[PET-OMat-S (machine-learned potential)] GeSiO4 (P-421m), Al substituting for Si, 1 in 4: substitution energy E_sub = 0.88 eV
[mBJ] SiO2 (I4/mcm): calculated widest band gap in the vicinity of the Fermi level = 7.569 eV, calculated energy gap between occupied and unoccupied states = 7.569 eV; vs lab value: SiO2 (α-quartz, P3121): band gap 8.9 eV
[PBE+D3(BJ)] Bi₂Sb₂Se₃Te₃ (Cm), two-dimensional structure, 2 layers (remark: doubtful): ionization energy = 5.37 eV
[PBE0@PBE] PbCa₂F₆(10-10) surface (P-3m1), 13.9 Å film: calculated direct band gap = 7.032 eV
[PET-OMAD-S (machine-learned potential)] MoW₂Si₆ (C222), point defect Si_Mo (q = 0), 36-atom cell, from the pure elements: E_f = 4.48 eV
[PBEsol+D3(BJ)] ZnSiN₂(11-20) surface (R3m), 7.6 Å film: calculated energy band gap = 1.19 eV
[DFT-PBE] monoclinic Ga₂O₃(001) surface, 11.4 Å film: calculated direct band gap = 1.052 eV; vs lab value: bulk Ga2O3 (β, C2/m): smallest direct gap 4.9 eV (ARPES)
[RPBE] Bi₄KO₆I (P6/mmm): hole eff. mass (directional harmonic avg.) = 1.535 m_0
[HSE06@PBE] CuPt-ordered GaInP₂(11-20) surface (R3m), 4.0 Å film: calculated energy band gap = 2.53 eV; vs lab value: bulk GaInP2 (CuPt-ordered, R3m): band gap 1.8 eV (298 K, approximate, spontaneously ordered sample)
[DFT (LDA)] Ni₂CoSi₆(11-20) surface (P-3m1), 3.8 Å film (remark: doubtful): DOS within ~0.2 eV of E_F = 0.480 states/eV per atom
[revPBE] Al₄Ba, (100) surface slab, about 9 Å thick, with Pb for the outermost Al: work function Φ = 3.27 eV
[DFT-HSE06] BaLi2GeSe4 (I-42m): calculated energy band gap = 2.19 eV; vs lab value: band gap 2.4 eV (tetragonal)
[DFT-PBEsol] MoF3 (R-3c): cell length a = 5.341 angstrom, unit-cell parameter c = 14.26 angstrom; vs lab value: a = 5.208, c = 14.409 Å (VF3 type)
[DFT-PBEsol] CoPtNi (P3m1), (11-20) surface, 5.2 Å film: average nearest-neighbor distance ⟨d_NN⟩ = 2.383 angstrom, film thickness measured between the outermost atomic centers = 4.012 angstrom, minimum nearest-neighbour distance = 2.303 angstrom
[DFT-PBE] Ru₄Ge₃Si (R3), point defect Al_Si, 1 in 4 (remark: doubtful: it includes the strain energy of another functional's geometry): substitution energy E_sub = -0.01 eV
[DFT-PBEsol] Zr₂HfN₃(10-10) surface (P-3m1), 11.1 Å film: work function Φ = 3.84 eV
[DFT-PBEsol] monoclinic AlGaO₃: ΔH_f = -2.55 eV/atom
[WC] Pb2STe (R-3m), (11-20) surface, 4.4 Å film (remark: doubtful: it includes the strain energy of another functional's geometry): surface energy σ = 0.27 J m⁻²
[PW91] Na₂HCl (R-3m), point defect S_Cl, under -0.8% of biaxial strain in the (0001) plane ({111} on the underlying cubic axes), 1 in 7 (remark: doubtful: it includes the strain energy of another functional's geometry): substitution energy E_sub = 3.34 eV
[DFT-r2SCAN] cadmium thiogallate (Ga₂CdS₄), point defect P_S, 1 in 20: total spin moment m_s of the cell = 1 Bohr magnetons, largest on-site spin moment = 0.378 Bohr magnetons
[DFT (LDA)] Ag₂As₂S₃Te₃ (Cm): DOS within ~0.4 eV of E_F = 0.353 states/eV per atom
[DFT-r2SCAN] TiSi2-type TiGe₂(001) surface, 10.9 Å film: DOS within ~0.2 eV of E_F = 0.681 states/eV per atom
[DFT (LDA)] BiSnSbTe₄ (R3m), two-dimensional structure, 2 layers: cleavage energy = 0.30 J m⁻²
[LAK] Sn₃MgO₄ (Amm2), two-dimensional structure, 1 layer: calculated energy band gap = 2.83 eV
[revPBE] CuAl2-type In₂Ag(101) surface, 8.7 Å film (remark: doubtful: it includes the strain energy of another functional's geometry): surface energy σ = 0.30 J m⁻²
[DFT-PBEsol] zinc-blende AlP(110) surface (F-43m), 7.7 Å film: surface energy σ = 0.99 J m⁻²
[DFT-r2SCAN] Ta4NbC5, (100) film, about 9 Å thick ({211} on the underlying cubic axes), with W for the outermost Ta: DOS within ~0.2 eV of E_F = 0.383 states/eV per atom
[MACE-MPA-0 (machine-learned potential)] zinc-blende CdSe (F-43m), I substituting for Se, 1 in 16: substitution energy E_sub = 0.52 eV
[MEAM (force field)] hcp Fe (P63/mmc), (10-11) surface, 9.3 Å film: surface energy σ = 2.27 J m⁻²; vs lab value: Fe (δ, Im-3m): mean surface energy 1.91 J/m² (at melting point, in argon, zero creep)
[HSE06@PBE] Ga₂Te₅ (I4/m): calculated widest band gap in the vicinity of the Fermi level = 1.556 eV, calculated energy gap between occupied and unoccupied states = 1.556 eV; vs lab value: Ga2Te5 (I4/m): smallest direct gap 1.36 eV (film, optical absorption corrected for scattering)
[DFT-PBEsol] R8 Si (R-3), point defect As_Si (site 2 of 2), 6.25% As: cell length a = 9.445 angstrom, unit-cell parameter c = 5.594 angstrom, average nearest-neighbor distance at the 4-coordinate dopant site = 2.449 angstrom, ΔV/V (per-atom volumes) = 1.106 %
[DFT (LDA)] SnTiSrBaO₆ (Pmm2): cell volume per atom = 12.6 Å³ per atom